| crystal | space group | system | measured | theory | remark | result |
|---|---|---|---|---|---|---|
| WMo2Te6 | P3m1 | Fe substituting for Mo (site 2 of 2), 1 in 8 | - | PBE | - | M_tot per cell 2 Bohr magnetons; largest atomic spin magnetic moment 2.201 Bohr magnetons |
| C49 hafnium disilicide | Cmcm, no. 63 | - | a = 3.672, b = 14.57, c = 3.641 Å (diffraction, on the paper's own axes), density 8.03 g/cm³ (orthorhombic, theoretical (X-ray) density) | PBE | - | lattice parameter a 3.681 Å; length of lattice vector b 14.58 Å; length of lattice vector c 3.663 Å; density 7.927 g/cm³; average nearest-neighbour interatomic distance 2.573 Å; separation of the closest pair of atoms 2.419 Å |
| lithium persulfide (LiS) | P-62m, no. 189 | - | - | PBEsol | - | enthalpy of formation -0.95 eV/atom |
| MgZn5S3Te3 | Pm | neutral Zn vacancy (site 5 of 5), 24-atom cell, from the pure elements | - | PET-MAD-S 1.6 (machine-learned potential) | - | formation enthalpy 2.52 eV |
| Cs2BrCl | R-3m | - | - | PBEsol | - | mean atomic volume 43.6 Å^3/atom |
| MnFeP2 | Pmn21 | - | - | PBEsol | - | mean atomic volume 11.0 Å^3/atom |
| Pd5CaSe | P4/mmm | Zn substituting for Ca, 1 in 4 | - | r2SCAN | - | substitutional energy 0.90 eV |
| Al5InGa2P6As2 | P1 | - | - | r2SCAN+rVV10 | doubtful: it includes the strain energy of another functional's geometry | mixing enthalpy with respect to Cm In₃GaP₃As and Cm Al₃GaP₃As 5.908 meV per atom |
| wurtzite cadmium(II) telluride | P6₃mc, no. 186 | (10-10) facet, 7.9-Å-thick slab | CdTe (F-43m): ionisation energy 5.8 eV | PBE+D3(BJ) | - | ionization potential (IP) 5.26 eV |
| MoSi2-type CuHf₂ | I4/mmm, no. 139 | (001) facet, 11.2-Å-thick slab | - | PBE | - | theoretical bandgap energy 0.00 eV |
| half-Heusler MgCuBi | F-43m | Te substituting for Bi, 1 in 8 | - | PBE | - | average DOS within approximately ±0.4 eV of the Fermi level 0.239 states/eV per atom |
| ZB gallium(III) arsenide | - | (110) facet, 16.3-Å-thick slab | ionisation energy 5.47 eV (single crystal, (110) face, cleaved surface, photoelectric yield spectra) | PBEsol | - | ionization potential (IP) 4.86 eV |
| ordered Ga₀.₂Al₀.₈As | Cm, no. 8 | (010) facet, 8.0-Å-thick slab | - | PBEsol+D3(BJ) | - | ionization potential (IP) 5.32 eV |
| α-cristobalite SiO2 | P41212 | (100) surface, 10.1 Å film | SiO2 (phase not stated): mean surface energy 0.287 J/m² (surface free energy in vacuo) | CHGNet 0.3.0+D3(BJ) (machine-learned potential) | - | surface formation energy 2.16 J m-2 |
| Mg2H2O3 | P-3m1 | sheet, 2 layers | - | LDA | - | theoretical bandgap energy 2.81 eV |
| ordered Sr₀.₇₅Ca₀.₂₅Si₂ | R32, no. 155 | neutral missing Si atom (site 1 of 2), 24-atom cell, chemical potentials of the pure elements | - | PET-OMat-S (machine-learned potential) | - | formation enthalpy 0.83 eV |
| R8 germanium | R-3, no. 148 | substitutional Si (site 1 of 2), substitution level 1/32 | - | PBE | - | average DOS within approximately ±0.4 eV of the Fermi level 0.167 states/eV per atom |
| elemental mercury (Hg) | P6₃/mmc, no. 194 | (11-20) facet, 6.5-Å-thick slab | Hg (solid, R-3m): work function 4.49 eV (83 to 234 K, photoelectric threshold) | LDA | - | vacuum work function 3.36 eV |
| TaNbBr5Cl3 | P1 | - | - | PBE+D3(BJ) | - | G_VRH 8.30 GPa; Young's modulus (Voigt–Reuss–Hill average) 21.23 GPa; highest Γ-point phonon frequency of the simulation cell 339.4 cm-1; mixing enthalpy with respect to Cm Nb₂Br₅Cl₃ and Cm Ta₂Br₅Cl₃ -2.934 meV per atom |
| ordered Zr₀.₅Ti₀.₅O₂ | Pmma, no. 51 | - | - | PBEsol | - | mean atomic volume 12.8 Å^3/atom |
| ordered Ba₀.₅Sr₀.₅TiO₃ | I4mm, no. 107 | N-for-O substitution (6-fold site), substitution level 1/18 | Ba0.5Sr0.5TiO3 (alloy, Pm-3m): optical gap 3.05 eV (film, spin-coated at 5500 rpm on Si(100), annealed 850 C, reflectance Tauc plot) | PBE+U | - | theoretical widest gap in the density of states around E_F 1.300 eV; theoretical HOMO-LUMO energy gap ΔE_HL 0.000 eV |
| ordered In₀.₈Ga₀.₂P₀.₂As₀.₈ | I-4m2, no. 119 | (100) facet, 8.4-Å-thick slab | - | revTPSS | - | ionization potential (IP) 4.94 eV |
| ordered LiZn₀.₅Cd₀.₅P | P-4m2, no. 115 | - | - | WC | - | theoretical widest gap in the density of states around E_F 1.043 eV; theoretical HOMO-LUMO energy gap ΔE_HL 1.043 eV |
| ordered In₀.₂₅Ga₀.₅Al₀.₂₅As | P-4m2, no. 115 | neutral missing As atom (next to 2 Ga and 2 In), 64-atom cell, chemical potentials of the pure elements | - | r2SCAN | - | formation enthalpy 2.93 eV |